Within r2SCAN meta-GGA, Co5Ge in P-3m1 (at 5 GPa) is found to have a volume of 11 A^3/atom.
Ba2AlNbO6 in Fm-3m ((111) biaxial strain, ε = -1%) was studied in LAK (remark: doubtful: the result may have an error that comes from the set-up or the analysis), where its hole effective mass (harmonic mean over directions) equals 1.287 m₀.
Within WC, Ti2Fe3Al in P4/mmm (+2% [001] uniaxial strain) is found to have a N(E) within ~0.2 eV of EF of 0.963 states/eV per atom, an energy difference ΔE with respect to the unstrained lattice of 3.971 meV/atom and a uniaxial stress σ (positive in tension) of 5.693 GPa.
Within r2SCAN meta-GGA, Cu4Al3 in C2/m is found to have a density of 6.206 g/cm³, an average nearest-neighbor distance of 2.537 Å, a lattice parameter along the a axis of 8.486 Å, a lattice parameter b of 2.757 Å, a lattice parameter c of 7.679 Å and a conventional-cell β of 93.38 deg. In the lab, Cu4Al3 (ζ) shows a density of 5.6 g/cm³.
Within WC, InBi in P-6m2 (-2% [0001] uniaxial strain) is found to have an average vF of 9.504 10⁵ m/s.
MnBAsO in Pmc21 (under 6 GPa pressure) was studied in HSE06 hybrid DFT, where its calculated band gap equals 0.0 eV.
Hf3Ti2In3 in Immm (sheared by +1.2% between the [001] and [100] axes) was studied in r2SCAN meta-GGA, where its N(E) within ~0.2 eV of EF equals 0.738 states/eV per atom, its energy difference ΔE with respect to the unstrained lattice equals 0.685 meV/atom and its shear stress component equals 0.899 GPa.
Within DFT (PBEsol), Lu2Si2Se7 in C2/m is found to have a formation energy from the elements of -0.8 eV per atom.
C8H4Br2O2 in C2/c was studied in r2SCAN+D3(BJ), where its volume equals 13 A^3/atom. Measurements on C8H4Br2O2 (C2/c) find a volume of 13.29 Å³/atom (200 K, diffraction).
Within revTPSS, O in R-3m (under 1.5 GPa pressure) is found to have a calculated band gap of 1.2 eV.
Pt2NiSi3 in R3m was studied in PBEsol+DMFT, where its largest long-lived d-shell local moment in the paramagnetic state equals 0.064 μB, its largest instantaneous d-shell magnetic moment equals 0.988 μB and its mass enhancement m*/m equals 1.140.
Within DFT (PBEsol), LiSr2AgP2 in P-6m2 (on the lattice of LiBa2AgP2) is found to have an average nearest-neighbor distance of 2.839 Å and an average of the 12 shortest interatomic distances from the Sr site of 3.375 Å.